Computed values

Within DFT (r2SCAN), ordered Hf0.5Ti0.5O2 (P2_1) is found to have a computed largest energy gap near the Fermi level of 3.138 eV and a computed occupied-unoccupied gap of 3.138 eV. When Hf0.5Ti0.5O2 (orthorhombic, Pbcn) is measured, the optical gap is 3.42 eV (nanostructure, nanocrystalline sputtered film, allowed indirect transition, optical transmission).
Within PBEsol0, ordered W0.4Mo0.6S0.6Se1.4 (Cm) is found to have a computed largest energy gap near the Fermi level of 2.154 eV and a computed occupied-unoccupied gap of 2.154 eV.
A neutral V_Cl center (21-fold site) in BiBa2SbO4Cl2 (Amm2) (30-atom cell) was studied in DFT (PBEsol), where its computed largest energy gap near the Fermi level equals 2.287 eV and its computed occupied-unoccupied gap equals 0.282 eV.
Within PBE+D3(BJ), a S_N center (site 5 of 8) in ordered Si2.5Ge0.5N4 (Cc) (1 in 16) is found to have a computed largest energy gap near the Fermi level of 3.302 eV and a computed occupied-unoccupied gap of 0.000 eV.
A neutral V_O center (3-fold site) in silver(I) carbonate (Ag2CO3) (P2_1/m) (36-atom cell) was studied in DFT (PBEsol), where its computed largest energy gap near the Fermi level equals 0.872 eV and its computed occupied-unoccupied gap equals 0.872 eV. Experiment gives Ag2CO3 (P21/m) an optical gap of 2.36 eV (from a Tauc plot for an indirect gap, at an unstated temperature, by diffuse reflectance, on a powder).
Within DFT (PBE), Sn2GeSeTe2 (Cm) is found to have a computed largest energy gap near the Fermi level of 0.348 eV and a computed occupied-unoccupied gap of 0.348 eV.
Within PBE0@PBE, trigonal selenium (P3_121) (under +3% of biaxial strain in the (0001) plane) is found to have a computed largest energy gap near the Fermi level of 2.271 eV and a computed occupied-unoccupied gap of 2.271 eV. Experiment gives unstrained Se (hexagonal (grey, metallic), P3121) a band gap of 1.79 eV (300 K).
Within GFN1-xTB (tight binding), ordered W0.5Mo0.5SeS (P3m1) is found to have a computed largest energy gap near the Fermi level of 0.995 eV and a computed occupied-unoccupied gap of 0.995 eV. In experiments on W0.5Mo0.5SeS (alloy, P63/mmc), the optical gap is 1.74 eV (nanostructure, UV-Vis absorbance).
Within DFT (PBEsol), ordered Ge0.25Si0.75O2 (P2/m) is found to have a computed largest energy gap near the Fermi level of 3.838 eV and a computed occupied-unoccupied gap of 3.838 eV.
Within DFT (r2SCAN), a neutral V_O center (next to 3 Al) in Al3ScO6 (Cm) (30-atom cell) is found to have a computed largest energy gap near the Fermi level of 3.290 eV and a computed occupied-unoccupied gap of 3.290 eV.
Within HSEsol, an ultrathin sheet of ordered GeS0.5Se0.5 is found to have a computed largest energy gap near the Fermi level of 1.538 eV and a computed occupied-unoccupied gap of 1.538 eV.
manganese(II) sulfide (MnS) (R-3m) was studied in hybrid DFT (HSE06), where its computed largest energy gap near the Fermi level equals 2.612 eV, its computed occupied-unoccupied gap equals 2.612 eV and its maximum local spin moment equals 4.382 μ_B. In the lab, MnS (α, Fm-3m) shows an ordered moment of 5 μB (for Mn, low temperature, neutron diffraction).